Calculated properties

We ran AK13 on orthorhombic strontium stannate in Pnma and found that its theoretical maximum bandgap in the neighbourhood of the Fermi energy is 2.781 eV and its theoretical ε(lowest unoccupied) − ε(highest occupied) is 2.781 eV. When it is measured, the band gap is 4.16 eV. We ran HISS on delafossite ScCuO2 in R-3m and found that its theoretical maximum bandgap in the neighbourhood of the Fermi energy is 4.281 eV and its theoretical ε(lowest unoccupied) − ε(highest occupied) is 4.281 eV. In experiments on ScCuO2 (R-3m), the optical gap is 3.88 eV (3-layer polytype, powder, UV-vis absorption spectra). When Ca2HgBr6 in C2/m is calculated with r2SCAN+D3(BJ), the theoretical maximum bandgap in the neighbourhood of the Fermi energy is 2.379 eV and the theoretical ε(lowest unoccupied) − ε(highest occupied) is 2.379 eV. We ran HSE on Be1 Cl3 Rb1 in C2/m and found that its theoretical maximum bandgap in the neighbourhood of the Fermi energy is 6.881 eV and its theoretical ε(lowest unoccupied) − ε(highest occupied) is 6.881 eV. When $\mathrm{Pb_{Ag}}$ (site 2 of 2) in Ag2 Be1 Ge1 O4 in I$\bar{4}$ (site fraction 1/8) is calculated with HSE, the theoretical maximum bandgap in the neighbourhood of the Fermi energy is 2.534 eV and the theoretical ε(lowest unoccupied) − ε(highest occupied) is 0.000 eV. We ran GGA-PBEsol on Ru substituting for Si in akimotoite (MgSiO3) in R-3 (1 in 14) and found that its theoretical maximum bandgap in the neighbourhood of the Fermi energy is 2.591 eV and its theoretical ε(lowest unoccupied) − ε(highest occupied) is 0.331 eV. As measured, undoped MgSiO3 (enstatite, Pbca) has a band gap of 8.8 eV (300 K, normal-incidence specular reflectance). When In5Al2As7 in P1 is calculated with HLE16, the theoretical maximum bandgap in the neighbourhood of the Fermi energy is 0.552 eV and the theoretical ε(lowest unoccupied) − ε(highest occupied) is 0.552 eV. We ran HSE on neutral $\mathrm{V_{Zn}}$ (site 1 of 5) in Mg1 S3 Te3 Zn5 in P3m1 (36-atom host supercell) (remark: doubtful) and found that its theoretical maximum bandgap in the neighbourhood of the Fermi energy is 0.991 eV and its total spin moment per cell is 0.000 μB. We ran r²SCAN on $\mathrm{Ga_{C}}$ in C2 Mg1 O6 Sr1 in R$\bar{3}$ (site fraction 1/8) and found that its theoretical maximum bandgap in the neighbourhood of the Fermi energy is 5.262 eV and its theoretical ε(lowest unoccupied) − ε(highest occupied) is 0.000 eV. When $\mathrm{Cd_{Hg}}$ in Hg1 P2 in Pna2$_1$ (with 25% cadmium) is calculated with HSE, the theoretical maximum bandgap in the neighbourhood of the Fermi energy is 1.915 eV and the theoretical ε(lowest unoccupied) − ε(highest occupied) is 1.915 eV. When I substituting for Cl (next to 5 Ag and 1 Na) in NaAg2Cl3 in I4/mmm (1 in 15) is calculated with GGA-PBEsol, the theoretical maximum bandgap in the neighbourhood of the Fermi energy is 1.099 eV and the theoretical ε(lowest unoccupied) − ε(highest occupied) is 1.099 eV. When neutral $\mathrm{Sb_{As}}$ (site 2 of 3) in Al1 As1 Ga1 Sb1 in P1 (36-atom host supercell) is calculated with optB86b-vdW, the theoretical maximum bandgap in the neighbourhood of the Fermi energy is 0.378 eV and the theoretical ε(lowest unoccupied) − ε(highest occupied) is 0.378 eV. We ran DD-RSH-CAM on $\mathrm{K_{Cs}}$ in Cd1 Cs2 Pb1 in Cmcm (with 25% potassium) and found that its theoretical maximum bandgap in the neighbourhood of the Fermi energy is 0.607 eV and its theoretical ε(lowest unoccupied) − ε(highest occupied) is 0.607 eV. We ran HSE on RbIn5S8 in C2/m and found that its theoretical maximum bandgap in the neighbourhood of the Fermi energy is 2.335 eV and its theoretical ε(lowest unoccupied) − ε(highest occupied) is 2.335 eV. When Cd5Zn3SSe7 in R3m is calculated with HSEsol, the theoretical maximum bandgap in the neighbourhood of the Fermi energy is 1.441 eV and the theoretical ε(lowest unoccupied) − ε(highest occupied) is 1.441 eV. When $\mathrm{S_{O}}$ (3-fold site) in orthorhombic copper germanate in Pmma (site fraction 1/18) is calculated with HSE06+D3(BJ) (remark: not the ground state), the theoretical maximum bandgap in the neighbourhood of the Fermi energy is 2.759 eV, the theoretical ε(lowest unoccupied) − ε(highest occupied) is 2.759 eV, the total spin moment per cell is 6 μB and the largest local spin magnetic moment μ$_{spin}$ is 0.780 μB. When undoped CuGeO3 (Pmma) is measured, the optical gap is 3.5 eV (roughly, at an unstated temperature, from the absorption edge). We ran MS-PBEl on $\mathrm{Sb_{Se}}$ in plumboselite (Pb$_3$SeO$_5$) (site fraction 1/4) and found that its theoretical maximum bandgap in the neighbourhood of the Fermi energy is 2.314 eV and its theoretical ε(lowest unoccupied) − ε(highest occupied) is 0.297 eV. When Ag1 Al1 Cd2 O4 in I$\bar{4}$2m is calculated with HSE, the theoretical maximum bandgap in the neighbourhood of the Fermi energy is 1.371 eV and the theoretical ε(lowest unoccupied) − ε(highest occupied) is 1.371 eV. We ran HSE on Al1 As5 In7 Sb3 in Pm and found that its theoretical maximum bandgap in the neighbourhood of the Fermi energy is 0.298 eV and its theoretical ε(lowest unoccupied) − ε(highest occupied) is 0.298 eV. We ran HSE on cadmium diarsenide in I4$_1$22 and found that its theoretical maximum bandgap in the neighbourhood of the Fermi energy is 1.029 eV and its theoretical ε(lowest unoccupied) − ε(highest occupied) is 1.029 eV. As measured, CdAs2 (I4122) has a band gap of 1.0 eV (298 K). We ran HSE on zinc-blende gallium nitride and found that its theoretical maximum bandgap in the neighbourhood of the Fermi energy is 3.048 eV and its theoretical ε(lowest unoccupied) − ε(highest occupied) is 3.048 eV. Measurements on it find a band gap of 3.24 eV (zincblende, 300 K, direct). We ran HSE on magnesium niobate in P2$_1$/c and found that its theoretical maximum bandgap in the neighbourhood of the Fermi energy is 4.487 eV and its theoretical ε(lowest unoccupied) − ε(highest occupied) is 4.487 eV. Experiment gives MgNb2O6 (Pbcn) an optical gap of 4.2 eV (single crystal, 15 K, optical absorption edge). When $\mathrm{Bi_{Zr}}$ in O9 Pb3 Ti1 Zr2 in Cm (site fraction 1/6) is calculated with DD-RSH-CAM (remark: doubtful), the theoretical maximum bandgap in the neighbourhood of the Fermi energy is 2.042 eV. We ran HSE on Au1 Ba1 S3 Sc1 in Cmcm and found that its theoretical maximum bandgap in the neighbourhood of the Fermi energy is 2.215 eV and its theoretical ε(lowest unoccupied) − ε(highest occupied) is 2.215 eV.